First-principles data

Q: What does rVV10 give for C$_4$H$_8$N$_2$S$_2$ (C2/c)?
A: The electron effective mass is 0.98 mₑ.

Task: estimate the r²SCAN+D3(BJ) result for NbTe$_2$ (niobium ditelluride) (P6$_3$/mmc) (+1% (0001) biaxial strain).
Answer: relative change in the (0001) interplanar spacing -0.765 %

Q: What does HSE06 give for K$_2$CuCoH$_6$ (P-3m1)?
A: The C$_{33}$ is 146.5 GPa, the C$_{44}$ is 5.83 GPa, the ν (Hill average) is 0.266, the aggregate compressional wave velocity V$_P$ is 4.230 km s⁻¹, the polycrystalline transverse sound velocity is 2.390 km s⁻¹ and the Debye temperature Θ$_D$ from the average sound velocity is 337.6 K.

Q: What does HSE03 give for PtCoNi$_2$Si$_8$ (R-3m) (under an applied pressure of 6 GPa)?
A: The computed E$_{gap}$ is 0.00 eV.

Task: estimate the PBEsol result for DyPtSb (I-4m2) (+2% uniaxial deformation along [001]).
Answer: D(E) averaged from about 0.4 eV below to about 0.4 eV above E$_F$ 1.767 states/eV per atom, largest single-site spin moment (m$_{max}$) 4.710 μB, energy relative to the unstrained structure 3.143 meV per atom and tension-positive uniaxial stress 2.243 GPa

Q: What does HSE06 give for Ba$_2$SnGeO$_6$ (P4/mmm)?
A: The E$_f$ is -2.19 eV atom⁻¹.

Task: estimate the SevenNet-l3i5+D3(BJ) (machine-learned potential) result for VNO$_2$F$_6$ (C2/m) (remark: doubtful: it relaxed to a cell whose proportions differ from the given one's by over 8%).
Answer: V/N 14.0 Å³/atom

Q: What does SG4 give for YAuSTe (R-3m) (using the LaAuSTe cell parameters)?
A: The D(E) averaged from about 0.2 eV below to about 0.2 eV above E$_F$ is 0.025 states/eV per atom.

Task: estimate the r2SCAN result for FeGaO4 (I41md) (-0.8% biaxial strain in the (001) plane).
Answer: magnetic moment per atom 0.00 μ_B/atom

Q: What does r2SCAN give for Ba$_2$FeF$_6$ (I4/mmm)?
A: The computed E$_{gap}$ is 0.99 eV.

Task: estimate the rVV10 result for BiOF (bismuth oxyfluoride) (R-3m).
Answer: V/N 15.8 Å³/atom
In the lab, BiOF (P4/nmm) shows a volume of 14.57 Å³/atom (diffraction).

Task: estimate the LDA result for CsHfBr$_3$ (P6$_3$/mmc).
Answer: D(E) averaged from about 0.2 eV below to about 0.2 eV above E$_F$ 0.526 states/eV per atom

Q: What does r2SCAN give for Fe$_7$Sn (I4/mmm) (-1% uniaxial deformation along [001])?
A: The magnetic moment per atom is 2.22 μ_B/atom.

Q: What does BEEF-vdW give for Zr$_2$NbRh$_2$ (Immm)?
A: The D(E) averaged from about 0.2 eV below to about 0.2 eV above E$_F$ is 1.015 states/eV per atom.

Task: estimate the PBEsol result for Nb$_2$Pt$_3$ (I4/mmm).
Answer: E$_f$ -0.64 eV atom⁻¹

Q: What does rev-vdW-DF2 give for HfSnS$_4$ (P-3m1)?
A: The V/N is 22.5 Å³/atom.

Task: estimate the TASK result for Ga$_2$Al$_2$PAs$_3$ (P3m1).
Answer: computed E$_{gap}$ 2.07 eV

Task: estimate the PET-MAD-S 1.6 (machine-learned potential) result for PbHgS2 (P3m1) (remark: without LO-TO splitting).
Answer: highest phonon wavenumber at q = 0 (without LO–TO splitting) 263 cm-1

Task: estimate the LDA result for KO (potassium peroxide) (P6$_3$/mmc).
Answer: electron effective mass 1.13 mₑ

Task: estimate the r2SCAN result for NbCrW$_4$CN$_5$ (Pm).
Answer: ρ 13.08 g/cm³, average nearest-neighbor distance 2.142 Å, unit-cell parameter a 5.006 Å, b 2.882 Å, unit-cell parameter c 8.469 Å and β (conventional cell) 90.39 °

Task: estimate the BEEF-vdW result for Sc$_4$InGaN$_2$ (P-6m2).
Answer: V/N 16.8 Å³/atom

Q: What does r2SCAN give for La$_3$Cu$_2$Ge$_4$ (C2/m) (+1.2% uniaxial deformation along [100])?
A: The V/N is 22.6 Å³/atom.

Task: estimate the r²SCAN-L result for La$_2$Ni$_4$GaSi$_3$ (P-4m2) (remark: doubtful: it includes the strain energy of another functional's geometry).
Answer: E$_f$ -0.71 eV atom⁻¹

Task: estimate the vdW-DF-cx result for Mn3Al2B2 (Cmmm) (spins ferromagnetic).
Answer: magnetic moment per atom 0.15 μ_B/atom

Task: estimate the r2SCAN result for MgCd$_2$O$_3$ (P3m1).
Answer: computed E$_g$ (direct) 0.308 eV

Task: estimate the PBEsol result for Ir2Si (Fm-3m).
Answer: V/N 14.6 Å³/atom

Q: What does HSE06 give for CoNiAlSi$_2$ (Pm) (remark: doubtful: it includes the strain energy of another functional's geometry)?
A: The energy relative to the ordered P2/c structure is 2.576 meV per atom.

Task: estimate the PBEsol result for TaVNi12In2 (I4/mmm).
Answer: V/N 11.9 Å³/atom

Task: estimate the rev-vdW-DF2 result for Au$_2$CoSn (Fm-3m) (remark: not the ground state; doubtful).
Answer: magnetic moment per atom 0.39 μ_B/atom

Q: What does HSE06 give for Ag2Te (Cmcm) (remark: doubtful: it relaxed to a cell whose proportions differ from the given one's by over 8%)?
A: The incompressibility is 20 GPa.
In experiments on Ag2Te (monoclinic beta-Ag2Te, P21/c), the bulk modulus is 66.48 GPa (powder, 300 K, high-pressure XRD).

Task: estimate the HSE06+D3(BJ) result for ZnSe (zinc selenide) (P6$_3$/mmc) (remark: doubtful).
Answer: computed E$_{gap}$ 0.47 eV
In the lab, ZnSe (F-43m) shows a band gap of 2.6 eV (0 K).

Q: What does PET-OMat-S (machine-learned potential) give for TiPtAl$_2$ (P2$_1$/m)?
A: The V/N is 15.4 Å³/atom.